Calculated properties

With PBE, we obtain for ordered Sc$_{0.5}$In$_{0.5}$N (P3m1) a calculated lowest direct band-gap energy E$_{dir}$ of 1.499 eV.
Calculations on a (001) slab of baddeleyite-type titanium dioxide (7.5 Å thick film) with PBE yield an ionization potential (IP) of 7.64 eV. Experiment gives TiO2 (P42/mnm) an ionisation energy of 7.36 eV (single crystal, (001) face, photoelectron spectroscopy).
With PBEsol, we obtain for Si-site Al in fluorite-type cobalt disilicide (Fm$\bar{3}$m) (on 1 of 16 sublattice sites) a substitution energy of 0.36 eV.
Calculations on a nanosheet of Mn$_2$SbPSe$_6$ (R3) (1-layer) with r2SCAN (remark: doubtful: it includes the strain energy of another functional's geometry) yield a formation energy of -0.41 eV/atom.
With LDA, we obtain for C-site O in HfWCGe (R3m) (on 1 of 7 sublattice sites) (remark: doubtful: it includes the strain energy of another functional's geometry) a substitution energy of -1.62 eV.
Calculations on SnSi$_2$Ge$_3$ (Imm2) with r2SCAN yield a formation energy of 0.05 eV/atom.
With PBE, we obtain for ZnSiO$_3$ (zinc metasilicate) (C2/m) a Hill-averaged shear modulus G$_H$ of 59.69 GPa and an aggregate Young's modulus Y (VRH) of 159.8 GPa.
Calculations on Hf$_3$Ti$_2$MoN$_6$ (Pm) with PET-OMAD-S (machine-learned potential) yield a Hill-averaged shear modulus G$_H$ of 132.1 GPa, an aggregate Young's modulus Y (VRH) of 339.8 GPa and a VRH Poisson's ratio of 0.286.